Computed values

Compound; Space group; Method; Energy of Ce³⁺'s lowest 4f-5d absorption [eV]; Energy of Ce³⁺'s 5d-4f emission [eV]
monoclinic AlSr2H4I3; P21; PBEsol ΔSCF, scaled to measurement; 2.95; 2.51
Sr2P2O7; C2/c; PBEsol ΔSCF, scaled to measurement; 3.79; 3.45
monoclinic CaP3O8F; P21; PBEsol ΔSCF, scaled to measurement; 4.24; 4.11